Formula & Space group & Case & Theory & Remark & EA [eV] & experimental value \\
\hline
RbO (100) & No. 71 & 4.2 Å film & WC & - & 0.9 & - \\
alpha-germanium selenide & No. 62 & sheet, 2 layers & DFT (LDA) & - & 3.7 & GeSe (Pnma): electron affinity = 4.27 eV (ionisation energy less the band gap) \\
MgCd3S4 & P21/m & (010) surface, 3.8 Å film & PBEsol+D3 & - & 4.1 & - \\
Sc$_{2}$Ge$_{2}$S$_{5}$ & No. 164 & sheet, 2 layers & DFT-PBE & - & 5.0 & - \\
BiSbSeTe$_{2}$ & No. 160 & sheet, 2 layers & HSEsol & doubtful & 4.4 & - \\
2H-zinc selenide (10$\bar{1}$0) & - & 7.0 Å film & DFT-PBE & - & 3.9 & ZnSe (F-43m): electron affinity = 4.09 eV (300 K) \\
Hf4Se3STe4 & - & sheet & rSCAN & - & 4.8 & - \\
bismuth selenide (100) & No. 62 & 5.8 Å film & DFT-PBEsol & - & 4.5 & - \\